With PET-MAD-S 1.6 (machine-learned potential), we obtain for TiZr$_2$N (titanium zirconium nitride) (Immm, orthorhombic) a bulk modulus B$_0$ of 122 GPa.

Calculations on LaPtO$_4$ (lanthanum platinum oxide) (P-1, triclinic) with r²SCAN yield a bulk modulus B$_0$ of 96 GPa.

With GGA-PBEsol, we obtain for Sc$_2$HfO$_5$ (scandium hafnium oxide) (Cmcm, orthorhombic) a bulk modulus B$_0$ of 167 GPa.

Experimentally, Ca2SiO4 (P21/c) has a bulk modulus of 103 GPa (powder). Calculations on dicalcium silicate (Ca$_2$SiO$_4$) (Pbam, orthorhombic) with SevenNet-0 (machine-learned potential) yield a bulk modulus B$_0$ of 127 GPa.

With PET-OMAD-S (machine-learned potential), we obtain for Zr$_4$BN$_3$ (Pm-3m, cubic) a bulk modulus B$_0$ of 216 GPa.

Calculations on Ca$_2$VO$_3$ (calcium vanadium oxide) (Immm, orthorhombic) with HISS yield a bulk modulus B$_0$ of 139 GPa.

Calculations on HfTi$_2$S$_3$Se$_2$Te (Cm, monoclinic) with rVV10 yield a bulk modulus B$_0$ of 36 GPa.

Calculations on intermetallic YCuGa$_5$ (P4/mmm, tetragonal) with GGA-PBEsol yield a bulk modulus B$_0$ of 81 GPa.